Computed values

Calculations on tetragonal ZrTiCN (P4/mmm) with MACE-MPA-0 (machine-learned potential) yield a lowest optical-branch frequency at the BZ center (negative for an imaginary mode) of 185.3 cm-1. Calculations on NbVMoSi6 (P2) with PET-MAD-S 1.6 (machine-learned potential) yield a lowest optical-branch frequency at the BZ center (negative for an imaginary mode) of 182.3 cm-1. With PET-MAD-S 1.6 (machine-learned potential), we obtain for tetragonal SrAl4 (I4/mmm) (uniaxial strain ∥ [001]: -3%) a lowest optical-branch frequency at the BZ center (negative for an imaginary mode) of 80.24 cm-1. With GFN1-xTB (tight binding), we obtain for 4H-carborundum (ε = +2% along [11-20], all other strain components zero) a lowest optical-branch frequency at the BZ center (negative for an imaginary mode) of 167.8 cm-1. Calculations on CuNi3 (Pm-3m) (at 4 GPa) with EAM (force field) yield a lowest optical-branch frequency at the BZ center (negative for an imaginary mode) of 211.3 cm-1. With GGA-PBEsol, we obtain for trigonal GeSi2 (P-3m1) ((0001) biaxial strain, ε = +1.2%) a lowest optical-branch frequency at the BZ center (negative for an imaginary mode) of 70.33 cm-1. With GGA-PBEsol, we obtain for ScAl3C3 (P63/mmc) (+1% uniaxial strain along [0001]) a lowest optical-branch frequency at the BZ center (negative for an imaginary mode) of 76.21 cm-1. With PBE+D3(BJ), we obtain for In2SeS (P3m1) (at 6 GPa) a lowest optical-branch frequency at the BZ center (negative for an imaginary mode) of 31.50 cm-1. With PET-MAD-S 1.6 (machine-learned potential), we obtain for cubic BaTiO3 (Pm-3m) a lowest optical-branch frequency at the BZ center (negative for an imaginary mode) of -210.5 cm-1. Calculations on hexagonal MoCr6Co (P-6m2) with MACE-MPA-0 (machine-learned potential) yield a lowest optical-branch frequency at the BZ center (negative for an imaginary mode) of -66.04 cm-1. With PET-OMat-S (machine-learned potential), we obtain for Na2MgMn3O8 (R-3m) a lowest optical-branch frequency at the BZ center (negative for an imaginary mode) of 190.2 cm-1. Calculations on β-Ge3N4 (P63/m) (started as P63) with GGA-PBE yield a lowest optical-branch frequency at the BZ center (negative for an imaginary mode) of 104.5 cm-1, a mean high-frequency relative permittivity of 5.201 and a zero-frequency electronic refractive index (directional average) of 2.280. Experiment gives Ge3N4 (Fd-3m) a refractive index of 2.4 (Brillouin scattering combined with laser ultrasonics). Calculations on cubic germanium(II) fluoride (Fm-3m) with GGA-PBEsol yield a lowest optical-branch frequency at the BZ center (negative for an imaginary mode) of -104.2 cm-1, a mean high-frequency relative permittivity of 3.885, a zero-frequency electronic refractive index (directional average) of 1.971 and a birefringence (ne − no) of 0.000. Calculations on orthorhombic tridymite (silicon(IV) oxide) (C222_1) (uniaxial strain ∥ [100]: +0.8%) with GGA-PBE yield a lowest optical-branch frequency at the BZ center (negative for an imaginary mode) of 33.07 cm-1. With GGA-PBE, we obtain for cubic Li3Zn (Fm-3m) a lowest optical-branch frequency at the BZ center (negative for an imaginary mode) of 173.4 cm-1. With PET-OMat-S (machine-learned potential), we obtain for tetragonal CrFeN2 (P-4m2) a lowest optical-branch frequency at the BZ center (negative for an imaginary mode) of 184.3 cm-1. With MACE-MPA-0 (machine-learned potential), we obtain for tetragonal W2HfCN2 (I4/mmm) a lowest optical-branch frequency at the BZ center (negative for an imaginary mode) of -27.16 cm-1. With PET-OMat-S (machine-learned potential), we obtain for orthorhombic TaTi2VSi4 (Pmmm) a lowest optical-branch frequency at the BZ center (negative for an imaginary mode) of -54.90 cm-1. Calculations on orthorhombic TaZr2NbSi4 (Pmmm) with PET-MAD-S 1.6 (machine-learned potential) yield a lowest optical-branch frequency at the BZ center (negative for an imaginary mode) of -102.2 cm-1. With GGA-PBEsol, we obtain for tetragonal niobium monophosphide (I4_1md) (uniaxial strain ∥ [110]: -1%) a lowest optical-branch frequency at the BZ center (negative for an imaginary mode) of 187.8 cm-1. With MACE-MPA-0 (machine-learned potential), we obtain for hexagonal Co2AlNi (P-6m2) a lowest optical-branch frequency at the BZ center (negative for an imaginary mode) of 105.9 cm-1. With EAM (force field), we obtain for rhombohedral CoNi2Pd2 (R3m) a lowest optical-branch frequency at the BZ center (negative for an imaginary mode) of 57.20 cm-1. With GGA-PBE, we obtain for Ge2SSe (R-3m) a lowest optical-branch frequency at the BZ center (negative for an imaginary mode) of -103.9 cm-1. Calculations on In2Ga2Al3As7 (I-4m2) with PET-OMAD-S (machine-learned potential) yield a lowest optical-branch frequency at the BZ center (negative for an imaginary mode) of 39.24 cm-1. With GGA-PBEsol, we obtain for orthorhombic GeZrO4 (Cmmm) a lowest optical-branch frequency at the BZ center (negative for an imaginary mode) of 122.7 cm-1, a mean high-frequency relative permittivity of 4.937 and a zero-frequency electronic refractive index (directional average) of 2.222. With GGA-PBE, we obtain for cubic Cu2AuAl (Fm-3m) (external pressure of 7.5 GPa) a lowest optical-branch frequency at the BZ center (negative for an imaginary mode) of 163.3 cm-1. With GGA-PBE, we obtain for tetragonal HfVO4 (I4_1md) a lowest optical-branch frequency at the BZ center (negative for an imaginary mode) of 89.48 cm-1. With rVV10, we obtain for BiCl (C2/m) a lowest optical-branch frequency at the BZ center (negative for an imaginary mode) of 27.91 cm-1. With PET-OMat-S (machine-learned potential), we obtain for orthorhombic FeCoPt2B2 (Fmm2) a lowest optical-branch frequency at the BZ center (negative for an imaginary mode) of -79.52 cm-1. Calculations on rhombohedral Y4IrCuZn2 (R-3m) with PET-MAD-S 1.6 (machine-learned potential) yield a lowest optical-branch frequency at the BZ center (negative for an imaginary mode) of 68.34 cm-1. Calculations on tetragonal BTiN2Cl (I-4m2) with PET-MAD-S 1.6 (machine-learned potential) yield a lowest optical-branch frequency at the BZ center (negative for an imaginary mode) of 119.6 cm-1. Calculations on δ-WN (P-6m2) (-0.5% biaxial strain in the (11-20) plane) with GGA-PBE yield a lowest optical-branch frequency at the BZ center (negative for an imaginary mode) of 467.6 cm-1.